Computed values

Within PBE+D3, the (001) surface of rock-salt AgCl [Fm-3m] (16.9 Å film) is found to have an E_vac − E_CBM of 4.53 eV. Measurements on AgCl (Fm-3m) find an electron affinity of 3 eV.
Within PBE+rVV10L, neutral Te on the Se site (TeSe) (site 3 of 3) in In2Ga2Se3Te [P3m1] (32-atom supercell, referenced to the pure elements) (remark: doubtful: it includes the strain energy of another functional's geometry) is found to have a formation enthalpy of 0.45 eV.
Within r2SCAN meta-GGA, BaPbGe2 (barium lead germanide) [C2/m] is found to have a volume of 28.5 Å^3/atom.
Ge2BiSb3Te8 [Pm] was studied in r²SCAN+rVV10 (remark: doubtful: the gap is so narrow that the bands may be inverted), where its hole effective mass (harmonic mean over directions) equals 0.305 m0.
InGaS2 [Pmn21] was studied in WC, where its me* equals 0.29 m0.
intermetallic TaCo2Ag(1 1 0) surface [Fm-3m] (8.5 Å thick film) was studied in PET-OMat-S (machine-learned potential), where its γ_surf equals 1.80 J m⁻².
Within PW91, wurtzite MgSe(11-20) surface [P6_3mc] (6.3 Å thick film) is found to have an E_vac − E_CBM of 2.99 eV.
Ge5S2Te3 [Cm] was studied in HSE06@PBE, where its theoretical width of the largest electronic gap close to EF equals 0.735 eV and its theoretical energy separation between the highest filled and lowest empty states equals 0.735 eV.
Within WC, L12 Fe3Pt is found to have a magnetization M of 1.95 μB/atom. Experimentally, Fe0.75Pt0.25 (alloy, Fm-3m) has a saturation moment per atom of 2.2 μB (magnetization).
A sheet of In4Te2SeS [Cm] (2 layers) was studied in r²SCAN+D3(BJ), where its average distance from each atom to its closest neighbor equals 2.699 Å, its z_max − z_min of the atomic positions equals 14.10 Å and its average spacing between adjacent layers equals 8.632 Å.
Within rev-vdW-DF2, a neutral Te monovacancy (VTe) (site 1 of 4) in hexagonal GeSb4Te7 (cell size N_atoms = 36) is found to have an average nearest-neighbor outward relaxation at the defect site of -0.163 Å and a largest displacement magnitude among host-lattice atoms of 0.177 Å.
A two-dimensional structure of SnSSe [Cm] (1-layer-thick film) was studied in PBE+D3 (remark: doubtful), where its me* equals 0.34 m0.